Cu<sub>2</sub>GeSe<sub>4</sub>Zn (space group I-4, no. 82) by SG4 => volume 21.4 Å³/atom; vs lab value: Cu2GeSe4Zn (I-42m): volume = 21.73 Å³/atom (diffraction)
FeCo3Ni4 (space group Immm), +0.8% biaxial strain in the (100) plane by DFT-r2SCAN => longest distance from Co to its first shell of neighbours 2.536 Å, strain normal to the (100) plane -1.045 %
GeSe<sub>4</sub>Sr<sub>4</sub>Te (space group I4/m, no. 87) by PET-OMat-S (machine-learned potential) => bulk modulus 41 GPa
Al<sub>5</sub>P<sub>4</sub>Se (space group R-3m, no. 166) by PET-MAD-S 1.6 (machine-learned potential) (remark: without LO-TO splitting) => highest zone-center phonon frequency 394 cm-1
CoGaPt (space group C2/m, no. 12) by MACE-MPA-0 (machine-learned potential) => lowest optical phonon at the zone centre (negative if imaginary) 66.72 cm⁻¹
Fe3ZnCd2 (space group P4/mmm) by DFT-PBEsol => net magnetic moment 1.19 μB/atom
CsCl-type CoSi (space group Pm-3m), -1.5% biaxial strain in the (001) plane by DFT-PBEsol => density of states within about 0.2 eV of the Fermi level 0.706 states/eV per atom, mean Fermi velocity 3.037 10⁵ m/s, spin polarisation near the Fermi level -40.30 %, largest spin moment on one atom 0.476 μB, mean in-plane stress, positive in tension 1.170 GPa
ScCr2Ge2 (space group I4/mmm) by HSEsol => density of states within about 0.2 eV of the Fermi level 0.258 states/eV per atom, largest spin moment on one atom 3.471 μB
C<sub>4</sub>H<sub>9</sub>NO<sub>4</sub>Se (space group Pc, no. 7), -0.8% biaxial strain in the (001) plane by rVV10 => hole mass (harmonic mean over directions) 2.173 m_e, energy relative to the unstrained cell 0.089 meV/atom, mean in-plane stress, positive in tension -0.166 GPa
BaNb6O16 (space group Amm2) by DFT-PBEsol => formation energy -2.78 eV/atom
Hg2Cu2S3Te (space group Cm) by DFT-r2SCAN => formation energy -0.17 eV/atom
BeP<sub>4</sub>Si<sub>2</sub>Zn (space group Aem2, no. 39) by DFT-PBEsol => formation energy -0.30 eV/atom
AlInN<sub>4</sub>Y<sub>2</sub> (space group C2/m, no. 12) by PBE0 => computed smallest direct gap 3.647 eV
BaMg<sub>3</sub>O<sub>6</sub>Sr<sub>2</sub> (space group C2, no. 5), +4.5% shear strain between [100] and [010] by DFT-HSE06 => mean distance to the nearest neighbour 2.086 Å, shortest distance from Sr to its first shell of neighbours 2.483 Å, longest distance from Sr to its first shell of neighbours 2.542 Å
C14H16Cl2N2O6 (space group P-1), at 8 GPa by r²SCAN+D3(BJ) => longest distance from N to its first shell of neighbours 1.015 Å, change in volume -21.98 %
AsCsNa<sub>2</sub> (space group R-3m, no. 166) by DFT-PBEsol => volume 33.4 Å³/atom